DFT results

Task: estimate the hybrid DFT (HSE06) result for ordered Zr2Te2.5S0.5 (space group C2/m) (remark: doubtful: it includes the strain energy of another functional's geometry).
Answer: ΔH_f -1.18 eV per atom

Q: What does r2SCAN+D3(BJ) give for TaPt3Se8 (tantalum platinum selenide) (space group C2/m) (external pressure of 6 GPa)?
A: The unit-cell edge length a is 21.42 angstrom, the cell length b is 3.637 angstrom, the cell length c is 6.334 angstrom, the density is 9.839 g/cm3, the ⟨d_NN⟩ is 2.506 angstrom and the shortest Se–X distance (X in the first shell) is 2.472 angstrom.

Task: estimate the PET-OMAD-S (machine-learned potential) result for MgMoN2 (magnesium molybdenum nitride) (space group P3m1) (P3m1 ordering, 25% unlike pairs).
Answer: volume per atom 9.8 Å^3/atom
Experiment gives MgMoN2 (P63/mmc) a volume of 9.68 Å³/atom (298 K, diffraction).

Q: What does DFT (r2SCAN) give for TlAlPAs (space group I41md) (same cell size and shape as ScAlPAs)?
A: The electronic density of states near the Fermi level (within about 0.2 eV) is 0.359 states/eV per atom.